Task: estimate the r2SCAN result for BrCl$_3$PdTl$_2$ (Amm2).
Answer: static dielectric constant ε$_0$ 11.7

Task: estimate the PBEsol result for CuNbO$_3$ (C2/m) ((001) plane strained biaxially by +2.4%) (remark: doubtful).
Answer: static dielectric constant ε$_0$ 18.3

Q: What does r²SCAN+D3(BJ)-ATM give for F$_6$K$_2$Zr (P-31m)?
A: The static dielectric constant ε$_0$ is 5.6.

Task: estimate the PBEsol result for Ca5B3O9F (Cm) (+0.75% uniaxial strain along [010]).
Answer: static dielectric constant ε$_0$ 11.6

Task: estimate the r2SCAN result for Be$_2$CdSe$_6$Zn$_3$ (P3m1).
Answer: static dielectric constant ε$_0$ 9.0

Q: What does LDA give for Mg$_3$S$_4$Zn (P-43m)?
A: The static dielectric constant ε$_0$ is 7.2.

Q: What does PBEsol give for BaGeLi$_2$O$_4$ (I-42m)?
A: The static dielectric constant ε$_0$ is 10.4.

Task: estimate the r2SCAN result for InO$_3$Sb (R3m) (at p = 1.5 GPa).
Answer: static dielectric constant ε$_0$ 9.1

Q: What does PBEsol give for In$_2$N$_4$ScY (R3m)?
A: The static dielectric constant ε$_0$ is 44.9.

Task: estimate the r2SCAN result for Lu$_2$S$_3$ (Fddd).
Answer: static dielectric constant ε$_0$ 14.6

Q: What does PBEsol give for Sc2AlF9 (P-3m1)?
A: The static dielectric constant ε$_0$ is 6.9.

Task: estimate the PBEsol result for GaLiS$_4$Sn (I-4).
Answer: static dielectric constant ε$_0$ 8.7

Q: What does PBEsol give for NaLa2TaO6 (P21/c) (+3% uniaxial strain along [100], other dimensions held)?
A: The static dielectric constant ε$_0$ is 34.6.

Task: estimate the r²SCAN+D3(BJ)-ATM result for cubic BaO$_3$Zr (Pm-3m) (strained +3% in shear between [110] and [001]).
Answer: static dielectric constant ε$_0$ 52.6
In experiments on unstrained BaO3Zr (cubic perovskite, Pm-3m), the static permittivity is 36 (ceramic, 300 K, dielectric spectroscopy).

Task: estimate the r²SCAN+D3(BJ) result for K2HfTeO6 (Fm-3m).
Answer: static dielectric constant ε$_0$ 15.2

Q: What does r2SCAN give for KRbAl2Se4 (Pm) (on the lattice of KRbAl2S4)?
A: The static dielectric constant ε$_0$ is 7.0.

Q: What does PBEsol give for Cd$_2$S$_2$Se$_3$TeZn$_4$ (C2) (keeping the Mg$_2$Zn$_4$S$_2$TeSe$_3$ lattice) (remark: doubtful)?
A: The static dielectric constant ε$_0$ is 10.4.

Task: estimate the r2SCAN result for Ba4SiGeS4Se4 (Pm).
Answer: static dielectric constant ε$_0$ 11.6

Q: What does PBEsol give for Li$_2$PbS$_3$ (Imm2) (remark: doubtful)?
A: The static dielectric constant ε$_0$ is 10.4.

Q: What does r²SCAN+D3(BJ) give for CaCl$_4$Cu$_2$ (P-42m)?
A: The static dielectric constant ε$_0$ is 6.8.

Task: estimate the PBEsol result for Ag$_2$Cu$_2$Te$_4$Ti (I-42m) (remark: doubtful).
Answer: static dielectric constant ε$_0$ 12.6

Task: estimate the AM05 result for Ba2H3Br (P-3m1).
Answer: static dielectric constant ε$_0$ 11.6

Task: estimate the PBEsol result for MgLiCuSnS4 (I-4) (remark: doubtful).
Answer: static dielectric constant ε$_0$ 9.2

Task: estimate the PBEsol result for Ag$_2$S$_2$SiTe$_2$Zn (C2) (remark: doubtful).
Answer: static dielectric constant ε$_0$ 12.1

Task: estimate the PBEsol result for La$_2$MgO$_6$Zr (C2/m).
Answer: static dielectric constant ε$_0$ 42.0

Task: estimate the LDA+U result for BeKLiTe$_2$ (P3m1).
Answer: static dielectric constant ε$_0$ 9.1

Task: estimate the r2SCAN result for CdK$_2$STe$_2$Zn (Cm).
Answer: static dielectric constant ε$_0$ 11.1

Task: estimate the PBEsol result for AlLuNb$_2$O$_8$ (Cm) (keeping the LuGaNb$_2$O$_8$ lattice).
Answer: static dielectric constant ε$_0$ 18.3

Task: estimate the PBEsol result for Br$_4$CdLi$_2$ (P-42m).
Answer: static dielectric constant ε$_0$ 5.6

Task: estimate the PBEsol result for Ca$_4$S$_7$SeSn$_2$ (Pm) (remark: doubtful).
Answer: static dielectric constant ε$_0$ 16.0

Task: estimate the r²SCAN+D3(BJ) result for BaBi$_2$Na$_2$Sr (P-4m2).
Answer: static dielectric constant ε$_0$ 10.1

Task: estimate the r2SCAN result for Cd$_2$Mg$_2$SeTe$_3$ (R3m).
Answer: static dielectric constant ε$_0$ 8.7